First-principles data

| formula | space group | case | functional | remark | result | experiment |
|---|---|---|---|---|---|---|
| Ba2AgBi | Fm-3m | - | DFT (r2SCAN) | - | volume 37 Å³ per atom | - |
| Zr3Te | Pm-3m | - | DFT (r2SCAN) | - | energy of formation -0.4 eV per atom | - |
| CuAlSi2As4 | I-4 | gap: HSE06, wavelength: 589, thickness: 500 | r2SCAN with independent particles and HSE06's gap, where absorption reaches 1 per μm | - | photon energy at which absorption reaches 1 per μm 1.87 eV | - |
| orthorhombic inverse perovskite Ca3SiO | Pnma | - | r2SCAN+rVV10 | - | energy of formation -1.7 eV per atom | - |
| BS | P-3m1 | - | r2SCAN+rVV10 | - | density-of-states mass of the electrons 2.54 mₑ; electron mass in the lightest direction 0.37 mₑ; electron mass in the heaviest direction 0.99 mₑ; electrons' distance to the next band at their edge 0.80 eV; density-of-states mass of the holes 1.02 mₑ; hole mass in the lightest direction 0.26 mₑ | BS (R-3m): hole mass = 0.93 m_e (in the basal plane, 295 K, micro-ARPES) |
| delafossite copper(I) chromite | - | - | r2SCAN+U | - | mean electron mass 1.13 electron masses | - |
| Ca2TiO4 | Pbca | - | DD-r2SCANH | - | excess of the least direct gap over the band gap by DD-r2SCANH 0.03 eV | - |
| RhIrBeB2 | P4/nmm | - | DFT-LDA | - | depth of absorption at 30.4 nm by TDDFT 18.5 nm; depth of absorption at 58.4 nm by TDDFT 5.8 nm; reflectance at 30.4 nm by TDDFT 1.59 %; reflectance at 58.4 nm by TDDFT 29.8 % | - |
| BaBi2Sb | P4/mmm | - | DFT (r2SCAN) | - | energy of formation -0.5 eV per atom | - |
| TbBiNb2O8 | C2 | - | DFT (r2SCAN) | - | static permittivity 34 | - |
| PtSiS | Pca21 | - | DFT (r2SCAN) | - | energy of formation -0.8 eV per atom | - |
| TlPbTe2Cl2 | P21/m | - | r2SCAN+rVV10 | - | net moment 0.0 μB per atom | - |
| CaSn2As2 | R-3m | - | rev-vdW-DF2 | - | density 5.36 g/cm³; energy above competing phases -59 meV/atom; states at Fermi level 0.07 per eV per atom | - |
| BiSbS3 | P21/m | - | DFT (r2SCAN) | - | electronic permittivity 10.08; lowest optical vibration at Γ 39 cm⁻¹; highest vibration at Γ, with the longitudinal shift 344 cm⁻¹; mean frequency of the polar vibrations 55 cm⁻¹ | - |
| ordered Ga0.5Al0.5F3 | C2/m | - | r2SCAN+rVV10 | without LO-TO splitting | top optical phonon 677 cm⁻¹ | - |
| NaCrSnS4 | Pm | - | DFT (r2SCAN) | - | volume 22 Å³ per atom | - |